First-principles data

Ga4ScZr (space group Imm2) | r2SCAN | enthalpy of formation -0.64 eV atom⁻¹
CaO4Sr (space group C2/m) | r2SCAN (remark: doubtful: it relaxed to a cell whose proportions differ from the given one's by over 8%) | enthalpy of formation -2.09 eV atom⁻¹
Se4Ti5 (space group I4/m) | BEEF-vdW (remark: doubtful: it includes the strain energy of another functional's geometry) | enthalpy of formation -1.01 eV atom⁻¹
TiTe2 (space group P63mc), sheet, 1 layer | TM (remark: doubtful: it includes the strain energy of another functional's geometry) | enthalpy of formation -0.70 eV atom⁻¹
Ba3HgP4Zn (space group Cm) | PBEsol | enthalpy of formation -0.81 eV atom⁻¹
Ir2RuTi4 (space group P-1) | PBEsol | enthalpy of formation -0.77 eV atom⁻¹
kusachiite (Bi2CuO4) | HSE06 (remark: not the ground state) | enthalpy of formation -1.02 eV atom⁻¹
BaO4SnSr (space group Cmcm) | HSE06 | enthalpy of formation -2.45 eV atom⁻¹
alpha-P2Zn3 | PBEsol | enthalpy of formation -0.17 eV atom⁻¹; vs measured: formation enthalpy = -160 kJ/mol (298 K, thermochemical tables)
AuCuInIrSc4 (space group P2/m) | vdW-DF2 (remark: doubtful: it includes the strain energy of another functional's geometry) | enthalpy of formation -0.64 eV atom⁻¹
BiCsI6InRb (space group R3) | LDA | enthalpy of formation -1.22 eV atom⁻¹
Mo8Ta (space group I4/mmm) | SevenNet-0 (machine-learned potential) | enthalpy of formation -0.09 eV atom⁻¹